According to DFT-PBEsol, rock-salt tin(II) selenide (remark: doubtful; without LO-TO splitting) has a highest optical phonon frequency at Γ of 38 cm⁻¹.
At the vdW-DF-cx level, a two-dimensional crystal of PbFI (remark: without LO-TO splitting) shows a highest optical phonon frequency at Γ of 335 cm⁻¹.
According to DFT-PBEsol, rubidium cadmium tribromide (space group Pm-3m, cubic) (remark: without LO-TO splitting) has a highest optical phonon frequency at Γ of 163 cm⁻¹.
At the DFT (LDA) level, MoWS4 (space group P-6m2, hexagonal) ((0001) plane strained biaxially by -1%) (remark: without LO-TO splitting) shows a highest optical phonon frequency at Γ of 477 cm⁻¹.
According to GFN1-xTB (tight binding), Sn6Ge3Si (space group R3m) (remark: without LO-TO splitting) has a highest optical phonon frequency at Γ of 348 cm⁻¹.
According to WC, hcp Li (space group P63/mmc) (remark: without LO-TO splitting) has a highest optical phonon frequency at Γ of 331 cm⁻¹.
At the SevenNet-l3i5 (machine-learned potential) level, ThSbSe (space group P4/nmm, tetragonal) (remark: without LO-TO splitting) shows a highest optical phonon frequency at Γ of 143 cm⁻¹.
At the PET-MAD-S 1.6 (machine-learned potential) level, InBNSb (space group Cm, monoclinic) (remark: without LO-TO splitting) shows a highest optical phonon frequency at Γ of 1476 cm⁻¹.
At the DFT (LDA) level, NaHS (space group P21/m) (+3.6% shear strain between [001] and [010]) (remark: without LO-TO splitting) shows a highest optical phonon frequency at Γ of 2374 cm⁻¹.
According to DFT (LDA), CuGaSeTe (space group I212121) (+2% biaxial strain in the (001) plane) (remark: without LO-TO splitting) has a highest optical phonon frequency at Γ of 222 cm⁻¹.
According to GFN1-xTB (tight binding), Al5P4As (space group I-4) (remark: without LO-TO splitting) has a highest optical phonon frequency at Γ of 398 cm⁻¹.
According to EAM (force field), Fe2PtCo (space group Pmmm, orthorhombic) (remark: without LO-TO splitting) has a highest optical phonon frequency at Γ of 281 cm⁻¹.
According to DFT (LDA), a two-dimensional crystal of HfZrP2I2 (remark: without LO-TO splitting) has a highest optical phonon frequency at Γ of 343 cm⁻¹.
According to SevenNet-l3i5 (machine-learned potential), Mg4Hf2SiGeN8 (space group P1, triclinic) (remark: without LO-TO splitting) has a highest optical phonon frequency at Γ of 784 cm⁻¹.
According to SevenNet-l3i5 (machine-learned potential), cubic perovskite caesium lead bromide (uniaxial [111] strain of -0.8%) (remark: without LO-TO splitting) has a highest optical phonon frequency at Γ of 75 cm⁻¹.
According to DFT-PBEsol, TaNbP2 (space group Imm2, orthorhombic) (remark: without LO-TO splitting) has a highest optical phonon frequency at Γ of 400 cm⁻¹.
At the DFT-PBE level, cubic barium dichloride (space group Fm-3m, cubic) (uniaxial [001] strain of +1.5%) (remark: without LO-TO splitting) shows a highest optical phonon frequency at Γ of 154 cm⁻¹.
At the Tersoff (force field) level, zinc-blende SiGe (space group F-43m) (+2% uniaxial strain along [111]) (remark: without LO-TO splitting) shows a highest optical phonon frequency at Γ of 443 cm⁻¹. As measured, Si0.5Ge0.5 (diamond-type random alloy, Fd-3m) has a highest zone-centre phonon of 490 cm⁻¹ (film, 300 K, Raman scattering).
According to DFT-PBEsol, GeSiO4 (space group Cmmm, orthorhombic) (uniaxial [100] strain of +2%) (remark: without LO-TO splitting) has a highest optical phonon frequency at Γ of 856 cm⁻¹.
According to PET-OMat-S (machine-learned potential), Al4HfZrC5 (space group R3m) (remark: without LO-TO splitting) has a highest optical phonon frequency at Γ of 777 cm⁻¹.
According to DFT-PBEsol, YAlN2 (space group R-3m, rhombohedral) (remark: without LO-TO splitting) has a highest optical phonon frequency at Γ of 622 cm⁻¹.
At the DFT (LDA) level, AlIn3As4 (space group P-43m, cubic) (remark: without LO-TO splitting) shows a highest optical phonon frequency at Γ of 332 cm⁻¹.
According to DFT-r2SCAN, Y2BiO2 (space group I4/mmm, tetragonal) ((001) plane strained biaxially by +1.5%) (remark: without LO-TO splitting) has a highest optical phonon frequency at Γ of 517 cm⁻¹.
According to DFT (LDA), cubic perovskite strontium titanium oxide (remark: without LO-TO splitting) has a highest optical phonon frequency at Γ of 559 cm⁻¹. In the lab, SrTiO3 (Pm-3m) shows a highest zone-centre phonon of 546 cm⁻¹ (cubic perovskite, earlier experimental reports).